With DFT (PBEsol), we obtain for AlGe2TaO6 [Fm-3m] a formation energy from the elements of -2.03 eV/atom. With PBE+D3, we obtain for As₂PbSn [R3m, rhombohedral] (remark: doubtful: it includes the strain energy of another functional's geometry) a formation energy from the elements of 0.04 eV/atom. Calculations on Ge₂PdSi₂Ti₃ [Pm, monoclinic] with revPBE yield a formation energy from the elements of -0.35 eV/atom. Calculations on Mo₂S₅Se₃W₂ [P3m1, trigonal] with PBE+D3(BJ) yield a formation energy from the elements of -0.83 eV/atom. Calculations on Mo₂P₄TaW [P3m1, trigonal] with DFT (PBEsol) yield a formation energy from the elements of -0.02 eV/atom. In experiments on CoPt (P4/mmm), the formation enthalpy is -25 kJ/mol (thermochemical compilation). With revTPSS, we obtain for L11 CoPt (remark: not the ground state) a formation energy from the elements of 0.03 eV/atom. With DFT (PBEsol), we obtain for GeMn₂O₄ [Fd-3m, cubic] (remark: not the ground state; doubtful: it includes the strain energy of another functional's geometry) a formation energy from the elements of -1.49 eV/atom. Calculations on MoReS₃Se [P3m1, trigonal] with PBE+D3(BJ) yield a formation energy from the elements of -0.64 eV/atom. With SCAN, we obtain for TaNbC2 [P4/mmm] a formation energy from the elements of -0.64 eV/atom. With PET-OMat-S (machine-learned potential), we obtain for Co₃Fe [C2/m, monoclinic] a formation energy from the elements of 0.02 eV/atom. Calculations on L12 AlZr₃ with DFT (PBE) yield a formation energy from the elements of -0.30 eV/atom. With LAK, we obtain for CoRuGeSi [P4mm] a formation energy from the elements of -0.01 eV/atom.